DFT results

According to GGA-PBEsol, the (001) surface of beta-SnF2 [P212121] (8.2 Å film) (remark: doubtful: the cells may differ in a second way, such as a distortion that only some of them made, so their differences needn't come from the stated change) has an electron affinity of 2.19 eV.

At the LDA level, the neutral point defect Cu_i in FePI [Pmn2_1] (vs. pure elements, 24 atoms/cell) (remark: doubtful: it includes the strain energy of another functional's geometry) shows a defect formation energy of 1.18 eV.

At the PBE+D3(BJ) level, AlGaIn2Sb3As [Amm2] shows an energy of mixing from In2GaAlSb4 and In2GaAlAs4 in the Pmm2 structure of 10.60 meV/atom.

According to LDA, β-Sn [I41/amd] has a density of states within about 0.2 eV of the Fermi level of 0.509 states/eV per atom and a mean Fermi velocity of 12.26 10⁵ m/s.

At the LAK level, a neutral Hf-on-Co antisite (6-fold site) in Hf4Co7Ge6 [Im-3m] (34-atom cell) shows a density of states within about 0.4 eV of the Fermi level of 0.425 states/eV per atom.

According to GGA-PBEsol, the (11-20) surface of indium aluminum phosphide InAlP2 [P3m1] (6.0 Å slab) has an electron affinity of 4.51 eV.

According to GGA-PBE, a 2D sheet of 3R-GaSe (3L) has an ionization energy of 5.35 eV. Experimentally, GaSe (P-6m2) has an ionisation energy of 5.4 eV (ultraviolet photoemission in ultrahigh vacuum).

At the r2SCAN+D3(BJ) level, a 2D sheet of SnSSe [P3m1] (1L) (remark: doubtful: it includes the strain energy of another functional's geometry) shows an energy of formation of -0.42 eV/atom.

At the HSE06@PBE level, the (100) surface of β-AlGaO3 (5.9 Å slab) shows an electron affinity of 3.55 eV.

At the LDA level, a (001) surface slab of intermetallic MgCuAl2 (approx. thickness 14 Å, Cd instead of the outermost Al) shows a density of states within about 0.2 eV of the Fermi level of 0.387 states/eV per atom.

At the GGA-PBEsol level, the (11-20) surface of HgMnSeTe [P3m1] (8.8 Å slab) (remark: not the ground state) shows a net moment of 1.25 μB/atom.

According to GGA-PBEsol, the (100) surface of ThCu2Ge2 [I4/mmm] (8.3 Å film) has a work function of 4.12 eV.

At the r²SCAN level, the point defect Si_Al in AlGaNP [R3m] (site fraction 1/7) shows a density of states within about 0.4 eV of the Fermi level of 0.132 states/eV per atom.

At the GGA-PBEsol level, the yttrium scandium gallium nitride Y2ScGaN4 [R3m] shows a volume of 12.3 Å³/atom.

At the GGA-PBE level, the neutral point defect V_Hf in a sheet of hafnium sulfide HfS2 (periodic cell with 36 atoms) shows an ionization energy of 6.43 eV.

According to GGA-PBEsol, the (110) surface of intermetallic PtInGa [F-43m] (10.9 Å slab) has a density of states within about 0.2 eV of the Fermi level of 0.457 states/eV per atom.

At the r2SCAN+D3(BJ) level, BiSbS3 [Cm] shows a volume of 25.6 Å³/atom.

According to r²SCAN, the (11-20) surface of calcium nitride Ca2N [R-3m] (3.6 Å slab) has a mean distance to the nearest neighbour of 2.200 Å, a distance between the film's outermost nuclei of 1.890 Å and a shortest distance between two atoms of 2.200 Å.

At the MACE-MPA-0 (machine-learned potential) level, the (100) surface of iron cobalt boride FeCoB2 [Pmn2_1] (7.5 Å slab) shows a surface energy of 2.74 J/m2.

According to SevenNet-0+D3(BJ) (machine-learned potential), Ga4SeS3 [Cm] has a bulk modulus of 29 GPa.

According to LDA, Zn2SiGeP4 [I-4] has a longitudinal speed of sound in a polycrystal of 6.559 km/s, a transverse speed of sound in a polycrystal of 3.813 km/s and an elastic Debye temperature of 474.2 K.

According to r²SCAN, the (100) surface of cobalt nickel silicide CoNi2Si6 [Immm] (5.7 Å slab) (remark: doubtful) has a density of states within about 0.2 eV of the Fermi level of 0.494 states/eV per atom.

At the LDA level, the (001) surface of Al4SiO8 [C2/m] (7.4 Å film) shows a theoretical smallest direct gap of 2.313 eV. Experimentally, bulk Al4SiO8 (mullite, Pbam) has a band gap of 7.7 eV (single crystal, 2:1-mullite).

At the GGA-PBE level, the barium strontium scandium sulfide BaSr2Sc2S6 [I4mm] (remark: doubtful: it includes the strain energy of another functional's geometry) shows an energy of formation of -1.98 eV/atom.